Task: estimate the B3LYP result for LaNiC2 (Amm2).
Answer: Debye temp. 471 K
In experiments on it, the Debye temperature is 445 K (orthorhombic Amm2, calorimetric, low-temperature specific heat).

Q: What does r²SCAN+U, with HSE06's ε∞ give for rock-salt CoO (Fm-3m)?
A: The highest Γ phonon frequency (with NAC) is 580 cm⁻¹ and the zone-centre longitudinal optic mode frequency is 580 cm⁻¹.
Experiment gives it a zone-centre LO phonon of 546 cm⁻¹.

Task: estimate the r²SCAN+rVV10 result for alpha-Ti (P63/mmc).
Answer: B_0 120 GPa
In the lab, it shows a bulk modulus of 108.4 GPa (α).

Task: estimate the HSE06 result for In2Te3 (Imm2).
Answer: calculated VBM–CBM gap 0.92 eV
As measured, In2Te3 (high-temperature, sphalerite, F-43m) has a band gap of 1.04 eV (298 K).

Task: estimate the r²SCAN result for wolframite-type NiWO4.
Answer: a-axis lattice constant 4.587 Å, b 5.663 Å, unit cell dimension c 4.907 Å and lattice angle β 89.87 deg
As measured, it has a = 4.599, b = 5.661, c = 4.907 Å (powder, on the paper's own axes).

Q: What does BLYP give for Cs3As (P63cm)?
A: The ΔE_f is -0.30 eV per atom.

Task: estimate the r²SCAN result for IrS2 (Pnma).
Answer: V/N 16.9 Å³ per atom
In experiments on IrS2 (Pnma), the volume is 16.54 Å³/atom (diffraction).

Task: estimate the optB86b-vdW result for hcp Lu.
Answer: V/N 27.9 Å³ per atom
In experiments on it, the volume is 29.69 Å³/atom (diffraction).

Task: estimate the RPBE result for NbRh3 (Pm-3m).
Answer: C33 379 GPa, C44 173 GPa and C66 173 GPa

Task: estimate the HSEsol result for wurtzite ZnO (P63mc) (remark: of the electrons alone, at long wavelengths).
Answer: refr. index 1.94 and linear birefringence 0.0150
When it is measured, the refractive index is 2.1 (at 550 nm, transparent contact layer material) and the size of the birefringence is 0.016 (zincite, at 589 nm, natural crystal, 99.63% ZnO).

Q: What does HSEsol give for CsSbSe2 (P21/c)?
A: The calculated lowest direct bandgap is 2.20 eV.

Q: What does B3LYP give for calcite-type CoCO3?
A: The C33 is 151 GPa, the C44 is 47.0 GPa and the C66 is 69.2 GPa.

Q: What does HSEsol give for rock salt SrO (Fm-3m)?
A: The ΔE_f is -2.86 eV per atom.
In experiments on SrO (Fm-3m), the formation enthalpy is -592 kJ/mol (298 K).

Task: estimate the HSE06+D3 result for Ba6Al4(B6O13)(B6O14)(BO3)2 (P-1).
Answer: ΔE_f -2.91 eV per atom

Q: What does r²SCAN give for D03 Mn3Si?
A: The ΔE_f is -0.20 eV per atom.
In the lab, it shows a formation enthalpy of -114 kJ/mol, or -0.295 eV/atom (298 K).

Task: estimate the r²SCAN result for PbB4O7 (Pmn21).
Answer: crystal cohesive energy 6.38 eV per atom

Q: What does rev-vdW-DF2 give for WOF4 (P-1)?
A: The calculated lowest direct bandgap is 4.38 eV.

Task: estimate the LDA result for Ba2SmInSe5 (Cmc21).
Answer: V/N 28.2 Å³ per atom
When it is measured, the volume is 29.67 Å³/atom (153 K, diffraction).

Q: What does HSE06, changed by as much as spin-orbit coupling changes the semilocal one give for β-CdP2 (at the r2SCAN geometry)?
A: The calculated VBM–CBM gap is 2.13 eV.
Experiment gives it a band gap of 2.02 eV (single crystal, 293 K).

Task: estimate the r²SCAN+D4 result for HgIn2S4 (Fd-3m).
Answer: V/N 23.1 Å³ per atom
Measurements on it find a volume of 22.57 Å³/atom (diffraction).

Task: estimate the HSEsol result for tetragonal BaO2 (I4/mmm).
Answer: calculated VBM–CBM gap 3.53 eV

Task: estimate the revPBE+D3 result for grossular garnet Ca3Al2Si3O12.
Answer: C33 304 GPa, C44 97.3 GPa and C66 97.3 GPa
In experiments on it, the C44 is 105 GPa (295 K, Brillouin scattering).

Task: estimate the LDA result for calcite-type VBO3 (R-3c).
Answer: spin moment of vanadium 1.52 μB

Task: estimate the AM05 result for α-quartz GeO2.
Answer: a-axis lattice constant 5.050 Å and unit cell dimension c 5.712 Å
Experiment gives it a = 4.97, c = 5.65 Å (low-quartz structure, hexagonal).